## eulytite (Bi4Si3O12), on the r2SCAN+D4 structure
r²SCAN results
high-frequency relative permittivity: 3.96

## tetragonal AgInSe2
revTPSS results
lattice parameter along the a axis: 6.142 Å
unit-cell edge length c: 11.888 Å
lab value: a = 6.09, c = 11.69 Å (experiment)

## K2Mg(CO3)2 in R-3m
optB86b-vdW results
mean atomic volume: 12.0 Å3/atom

## Fe2BP3O12 in P63/m
r²SCAN0 results
lattice parameter along the a axis: 8.013 Å
unit-cell edge length c: 7.386 Å
lab value: a = 8.031, c = 7.409 Å (hexagonal)

## ScAg2 in I4/mmm
GGA-PBE results
formation energy per atom: -0.32 eV per atom

## NaBaP3O9 in P212121
vdW-DF3-opt2 results
lattice parameter along the a axis: 5.734 Å
b: 11.060 Å
unit-cell edge length c: 12.283 Å
lab value: a = 5.785, b = 11.055, c = 12.278 Å (diffraction, on the paper's own axes)

## Ba2TiO4 in P21/c
revPBE+D3 results
lattice parameter along the a axis: 6.150 Å
b: 7.682 Å
unit-cell edge length c: 11.884 Å
β angle: 117.57 °

## LaCuOSe in P4/nmm
MS2 results
lattice parameter along the a axis: 4.029 Å
unit-cell edge length c: 8.715 Å
lab value: a = 4.066, c = 8.812 Å

## In6S7 in P21/m
HSE06+D3 results
formation energy per atom: -0.67 eV per atom

## rock-salt CaO
RPBE results
zone-center TO phonon frequency: 235 cm⁻¹
lab value: zone-centre TO phonon = 286 cm⁻¹ (cubic, infrared reflectance)

## Cr5B3 in I4/mcm
AM05 results
net magnetization: 0.00 Bohr magnetons per atom

## spinel CdCr2S4 in Fd-3m
B3LYP results
formation energy per atom: -1.03 eV per atom